When α-NaAlO2 (+1.2% biaxial strain parallel to (0001)) is calculated with PBEsol, the hole mass (harmonic mean over directions) is 2.162 m_e.
We ran PBEsol+D3 on BrF3 (Cmc21) (+3% uniaxial strain along [001]) and found that its mean electron mass is 1.74 m_e.
We ran r2SCAN on ordered Sn0.125Si0.875 (I-42m) and found that its elastic constant C33 is 149.0 GPa, its elastic constant C44 is 72.83 GPa, its Poisson's ratio (Hill average) is 0.219, its Vickers hardness (empirical estimate) is 9.176 GPa, its longitudinal speed of sound in a polycrystal is 7.478 km/s and its transverse speed of sound in a polycrystal is 4.486 km/s.
When Tl3AsSe2S (Cm) is calculated with GW (G0W0 from PBE), the computed band gap is 1.4 eV.
When zeta phase FeZn13 is calculated with PBEsol, the volume is 14 Å³/atom. In the lab, it shows a volume of 14.66 Å³/atom (293 K, diffraction).
When an isolated sheet of BiCl3 (biaxial in-plane strain ε = +1.2%) is calculated with HSE06@PBE, the ionization energy is 8.3 eV.
We ran HSE06@PBE on rorisite (CaFCl) (under an applied pressure of 5 GPa) and found that its computed smallest direct gap is 7.177 eV.
When PbSiCSn (R3m) is calculated with LAK (remark: doubtful: it includes the strain energy of another functional's geometry), the energy of formation is 0.6 eV/atom.
We ran PBEsol on RuIrO4 (P2_1/c) (-3% biaxial strain parallel to (001)) and found that its computed band gap is 0.0 eV.
We ran WC on NbMo2 (P-3m1) (+1.2% biaxial strain parallel to (0001)) (remark: doubtful) and found that its mean Fermi velocity is 7.285 10⁵ m/s.
We ran PBEsol on HfZr5N6 (C2/m) (+0.75% biaxial strain parallel to (010)) and found that its density of states within about 0.4 eV of the Fermi level is 0.310 states/eV per atom, its energy relative to the unstrained cell is 2.013 meV/atom and its mean in-plane stress, positive in tension is 3.862 GPa.
We ran PBE on NbZrO4 (P-4m2) (-1.2% biaxial strain parallel to (001)) and found that its volume is 11 Å³/atom.
When IrO2 (P42/mnm) (+1.5% biaxial strain in the (110) plane) is calculated with PBE, the volume is 11 Å³/atom. As measured, unstrained IrO2 (P42/mnm) has a volume of 10.68 Å³/atom (diffraction).
When Mg2ZnO3 (Pmmm) is calculated with rigid-ion Morse (force field), the volume is 9 Å³/atom.
When rock-salt SrTe (Fm-3m) is calculated with AM05+SOC, the computed band gap is 1.5 eV. Experiment gives SrTe (Fm-3m) a smallest direct gap of 3.6 eV (optical spectroscopy).
We ran HSE06@PBE on PbAl2ZrO6 (R32) and found that its computed smallest direct gap is 4.241 eV.
When 1T-HfS2 (uniaxial [1-100] strain of +2%) is calculated with r2SCAN+D3(BJ)-ATM (remark: without LO-TO splitting), the top optical phonon is 330 cm-1. In the lab, unstrained HfS2 (1T, P-3m1) shows a highest zone-centre phonon of 340.2 cm⁻¹ (300 K, Raman scattering).
When an isolated sheet of WMoSe3Te (+1.5% in-plane uniaxial strain perpendicular to the shortest lattice vector, other dimensions fixed) is calculated with RPBE (remark: doubtful), the ionization energy is 5.2 eV.
When Hg2BiCl (R3m) is calculated with PBEsol, the density of states within about 0.2 eV of the Fermi level is 0.205 states/eV per atom and the mean Fermi velocity is 3.489 10⁵ m/s.
We ran PET-OMat-S (machine-learned potential) on Sn3Ge2SiN8 (C2/m) (uniaxial [001] strain of -1%) and found that its energy relative to the unstrained cell is 1.254 meV/atom and its uniaxial stress, positive in tension is -3.451 GPa.
We ran PBEsol on Al3Ni2 (R-3m) and found that its lattice constant a is 2.744 Å, its lattice constant c is 30.70 Å, its density is 4.936 g/cm³, its mean distance to the nearest neighbour is 2.476 Å, its shortest distance from Al to its first shell of neighbours is 2.409 Å and its longest distance from Al to its first shell of neighbours is 2.827 Å. In experiments on Al3Ni2 (P-3m1), the density is 4.9 g/cm³.
When Mo6PtAl (Pm-3) (+0.75% uniaxial strain along [111]) is calculated with EAM (force field), the volume is 16 Å³/atom.
We ran PBE on Ir2ClBr5 (Amm2) and found that its hole mass (harmonic mean over directions) is 2.814 m_e.
We ran PBEsol on ordered Hf0.5Ti0.5O2 (C2/m) (+1.5% biaxial strain parallel to (001)) and found that its longest distance from Ti to its first shell of neighbours is 2.033 Å and its strain normal to the (001) plane is -0.868 %.